{"formula": "NiSrF6", "sg": "R-3m, #166", "case": "pressurized to 16 GPa", "xc": "DFT-LDA", "computed E_gap [eV]": 1.3}
{"formula": "NbTaGe", "sg": "Fmmm, #69", "case": "+2% uniaxial deformation along [001]", "xc": "HSE06 hybrid DFT", "computed E_gap [eV]": 0.0}
{"formula": "rock-salt scandium monosulphide", "sg": "Fm-3m, #225", "case": "-2.25% uniaxial deformation along [001]", "xc": "optB86b-vdW", "computed E_gap [eV]": 0.0, "expt.": "unstrained ScS (Fm-3m): band gap = 0 eV (a metal, no gap)"}
{"formula": "AlY3Mg2", "sg": "P-3m1, #164", "xc": "HSE06 hybrid DFT", "computed E_gap [eV]": 0.0}
{"formula": "ordered AlSI0.25Cl0.25Br0.5", "sg": "P1, #1", "xc": "HSE06+D3", "computed E_gap [eV]": 4.0}
{"formula": "RbZnBi", "sg": "P-6m2", "xc": "HSE06 hybrid DFT", "computed E_gap [eV]": 0.0}
{"formula": "Pt3Zr3Ge2C", "sg": "I-4m2, #119", "xc": "DFT (PBEsol)", "computed E_gap [eV]": 0.4}
{"formula": "BN (boron nitride)", "sg": "Fmm2, #42", "case": "under biaxial strain of +1% in the (010) plane", "xc": "DD-PBE0", "computed E_gap [eV]": 5.2, "expt.": "unstrained BN (hexagonal, P63/mmc): band gap = 5.96 eV"}